Computed values

tetragonal CsO2, biaxial ε∥ = +1.2%, (001) plane; WC (remark: doubtful: the average over energy may be far from the value at the Fermi level itself, and can even change the other way); mean density of states in a window of roughly ±0.2 eV centred on EF 2.289 states/eV per atom
Y4IrSe3 (space group Cmmm, orthorhombic), at the lattice parameters of Y4IrS3; r²SCAN; nearest-neighbor distance averaged over all atoms 2.766 Å; average distance from the Se site to its 6 nearest neighbors 2.849 Å
LaNi2Ga (space group P63/mmc, hexagonal); r²SCAN; minimum optical phonon frequency ω_min at the Γ point (imaginary modes negative) 46.31 cm^-1
anticotunnite Li2O, at 8 gigapascals; r²SCAN (remark: doubtful: two programs disagree under PBEsol); effective mass of electrons 0.96 m_e
Cd2Al3GaTe8 (space group C2), on the lattice of Mg2Al3GaTe8; HSE; computed VBM–CBM gap 2.4 eV
Tl2Ga2SeTe3 (space group Fmm2, orthorhombic); PET-MAD-S 1.6 (machine-learned potential); average volume per atom 31 Å³/atom
SnPt2SSe5 (space group P3m1, trigonal), biaxial ε∥ = -2.4%, (0001) plane; r2SCAN+D3(BJ); elastic strain energy 13.99 meV per atom; avg. in-plane stress (+ = tension) -4.234 GPa
C16H4Cl4N4 (space group P-1, triclinic), at 1 gigapascals; rVV10; average volume per atom 12 Å³/atom [experimental value: C16H4Cl4N4 (P-1) at ambient pressure: volume 12.89 Å³/atom (296 K, diffraction)]
Ti2ZnN (space group P63/mmc, hexagonal), biaxial ε∥ = -1%, (0001) plane; GGA-PBEsol; average volume per atom 13 Å³/atom
Sr2GeO2S2 (space group C2/m, monoclinic); GGA-PBEsol; ΘD (elastic) 363.5 K
AgCu2Al (space group P4/mmm); HSE; mean density of states in a window of roughly ±0.2 eV centred on EF 0.226 states/eV per atom; Fermi-surface average of vF 13.51 10⁵ m/s
MnPd5Si (space group P4/mmm, tetragonal), biaxial ε∥ = +1.2%, (001) plane; TPSS; computed VBM–CBM gap 0.0 eV
Tl4MnSnF12 (space group R-3m, rhombohedral); DFT-LDA; highest spin magnetic moment among all atomic sites 2.830 Bohr magnetons
Ba2ZnAsSb (space group Cmc21); PBEsol+D3; computed VBM–CBM gap 0.3 eV
Cs2HgSe2 (space group C2/m, monoclinic), biaxial ε∥ = +1.2%, (001) plane; r²SCAN; effective mass of electrons 0.41 m_e
Nb2Ru7Co3 (space group Pm, monoclinic); SevenNet-0 (machine-learned potential); formation energy per atom 0.0 eV atom⁻¹
BaNbS3 (space group Pm-3m, cubic), biaxial ε∥ = +1.5%, (001) plane; HSE12s; mean density of states in a window of roughly ±0.2 eV centred on EF 0.239 states/eV per atom; elastic strain energy 6.261 meV per atom; avg. in-plane stress (+ = tension) 2.835 GPa
SrPtAs2 (space group Cmcm, orthorhombic); PET-OMat-S (machine-learned potential) (remark: without LO-TO splitting); highest-frequency Γ mode without LO–TO splitting 232 cm^-1
Ac2OH4 (space group R-3m, rhombohedral); TM; hole eff. mass (directional harmonic avg.) 0.662 m_e
Au4AgPd (space group C2/m, monoclinic); r²SCAN; average distance from the Pd site to its 12 nearest neighbors 2.885 Å
BaSrSnS4 (space group P21/m, monoclinic); PET-MAD-S 1.6 (machine-learned potential) (remark: without LO-TO splitting); highest-frequency Γ mode without LO–TO splitting 384 cm^-1
Ag2HgSiSe2Te2 (space group Cm, monoclinic), 50% unlike-species pairs, Cm ordering; PET-MAD-S 1.6 (machine-learned potential); average volume per atom 29 Å³/atom
AgInPb5 (space group P4/mmm, tetragonal); HSE; formation energy per atom 0.1 eV atom⁻¹
Ta4CrW3N4 (space group I4mm, tetragonal), +3% biaxial strain in (001), no Poisson relaxation; HISS; mean density of states in a window of roughly ±0.4 eV centred on EF 0.240 states/eV per atom; elastic strain energy 55.51 meV per atom; avg. in-plane stress (+ = tension) 23.24 GPa
CsPbInCl6 (space group P312), -0.75% biaxial strain in the (0001) plane; HSE; computed VBM–CBM gap 4.6 eV
NiCu5Sn2 (space group Pmm2, orthorhombic), at the lattice parameters of AgCu5Sn2; GGA-PBEsol; mean density of states in a window of roughly ±0.2 eV centred on EF 0.381 states/eV per atom
PbTe (space group P63/mmc), -2% uniaxial strain along [0001]; GGA-PBEsol; R(589 nm) 63.07 %; index of refraction n for 589 nm light 4.851; k at 589 nm 4.279; index of refraction n for 193 nm light 0.531; k at 193 nm 1.933 [experimental value: unstrained PbTe (Fm-3m): refractive index 5.63 (high-frequency optical limit)]
FePSe (space group P21/c, monoclinic), +1.5% uniaxial deformation along [001]; HSE; effective mass of electrons 2.50 m_e
KAgO2 (space group Cmcm, orthorhombic); r²SCAN; average volume per atom 19 Å³/atom
C4H6O2 (space group P21/c, monoclinic), at 3 gigapascals; GW (G0W0@PBE); computed lowest direct band-gap energy E_dir 8.258 eV
Hf5Ga6 (space group Cmmm, orthorhombic); PET-MAD-S 1.6 (machine-learned potential); Voigt–Reuss–Hill shear modulus 72.51 GPa; Hill-averaged Young's modulus 181.6 GPa; Voigt-Reuss-Hill Poisson ratio ν_VRH 0.252; longitudinal wave velocity of the polycrystalline aggregate 4.468 km s⁻¹; transverse wave speed cT in a polycrystalline solid 2.573 km s⁻¹; ΘD (elastic) 324.2 K
Mg3Cd2Zn3O8 (space group Cm, monoclinic); r²SCAN; cell length a 22.39 Å; length of lattice vector b 3.323 Å; c-axis lattice parameter 5.744 Å; crystallographic density Dx 5.001 g/cc; nearest-neighbor distance averaged over all atoms 1.991 Å; conventional-cell β 104.9 °